| Compound | Space group | System | Method | Remark | Result | experimental value |
|---|---|---|---|---|---|---|
| Ti2Nb2CN3 | Pmmm | - | LDA | - | DOS within ~0.4 eV of EF 0.414 states/eV per atom | - |
| SnGeSi4O12 | C2 | - | rigid-ion Morse (force field) | - | average volume per atom 14.3 Å^3/atom | - |
| Cu3Ge | P-6m2 | neutral Cu vacancy (next to 12 Cu), 36-atom cell | r²SCAN | doubtful | DOS within ~0.4 eV of EF 0.259 states/eV per atom | - |
| GaIn2AsSb2 | P3m1 | Sn_Sb (next to 1 Ga and 3 In), 1-in-8 replacement | PBE | doubtful: it includes the strain energy of another functional's geometry | substitution energy E_sub 0.67 eV | - |
| tin monosulfide (SnS) | Pnma | (010) face, 4.0 Å thick film | LDA | - | specific surface energy 0.50 J m⁻² | - |
| baddeleyite (zirconia) | - | (010) face, 10.5 Å thick film | PBE | - | E_vac − E_CBM 1.68 eV | ZrO2 (phase not stated): electron affinity 2.07 eV |
| AlSb | F-43m | (110) surface, 17.6 Å film | PBEsol+D3(BJ) | doubtful: it includes the strain energy of another functional's geometry | specific surface energy 0.84 J m⁻² | - |
| niobium titanium molybdenum sulfide (Nb2TiMoS8) | Pm | - | PBEsol | doubtful: the cell and its end members may not have kept one structure | mixing energy relative to NbTiS4 and NbMoS4 in the Pmn21 structure 12.20 meV per atom | - |
| tantalum titanium silicide (TaTi3Si4) | Pmmm | Ag_Ti (site 1 of 3), 1-in-12 replacement | PBE | - | DOS within ~0.4 eV of EF 0.586 states/eV per atom | - |
| Sn3Si2GeO12 | P2 | - | PBEsol+D3(BJ) | doubtful: it includes the strain energy of another functional's geometry | E_f -1.97 eV atom⁻¹ | - |
| magnesium chloride (MgCl2) | Pmma | 2D sheet, 2-layer slab | r2SCAN+D3(BJ) | - | average nearest-neighbour interatomic distance 2.440 Å; vertical distance between the top and bottom atoms 9.637 Å; mean interlayer spacing ⟨d⟩ 6.090 Å | - |
| Pb3Br4Cl2 | - | 2D sheet | HSE06 | - | E_vac − E_CBM 4.01 eV | - |
| hafnium zirconium carbide (Hf2ZrC3) | P-3m1 | P_C (next to 3 Hf and 3 Zr), 1-in-12 replacement | revPBE | - | DOS within ~0.4 eV of EF 0.168 states/eV per atom | - |
| GeSiO4 | I-4 | Ga substituting for Si, 1 in 5 | PBEsol+D3 | - | total magnetization of the cell 1 μ_B; highest spin magnetic moment among all atomic sites 0.218 μ_B | - |
| platinum (Pt) | Fm-3m | Au_Pt, 1-in-27 replacement | LAK | doubtful | DOS within ~0.4 eV of EF 1.364 states/eV per atom | - |
| La2OS2 | Pnma | (010) face, 8.2 Å thick film | PET-MAD-S 1.6 (machine-learned potential) | - | specific surface energy 0.93 J m⁻² | - |
| Sr2TiVO6 | P4/mmm | - | WC | - | DOS within ~0.4 eV of EF 0.230 states/eV per atom; spin polarization near the Fermi level 57.07 % | - |
| wurtzite indium antimonide | - | (10-10) face, 8.1 Å thick film | PBEsol+D3(BJ) | - | E_vac − E_CBM 3.82 eV | InSb (F-43m): electron affinity 4.59 eV |
| niobium pentoxide (Nb2O5) | Pmmn | (010) face, 12.9 Å thick film | PBEsol | - | average nearest-neighbour interatomic distance 1.845 Å; vertical distance between the film's topmost and bottommost nuclei 10.93 Å; shortest nearest-neighbor distance 1.760 Å | - |
| ZrTiPd2Si4 | Pm | neutral Zr-on-Pd antisite (7-fold site), 32-atom cell | PBEsol | - | DOS within ~0.4 eV of EF 0.501 states/eV per atom | - |
| scandium aluminum nitride (Sc2AlN3) | C2/c | - | PBEsol | - | average volume per atom 10.3 Å^3/atom | - |
| KAg2SbTe4 | I-42m | (100) surface, 14.6 Å film | PBEsol | - | E_vac − E_CBM 3.66 eV | - |
| GeSn3Si2N8 | C2 | V_Sn^{×} (site 2 of 2), 28-atom supercell, referenced to the pure elements | LDA | doubtful: it includes the strain energy of another functional's geometry | energy of formation 8.42 eV | - |
| ordered Mg0.75Zn0.25O | R-3m | - | PBEsol | - | calculated minimum direct band gap 3.285 eV | - |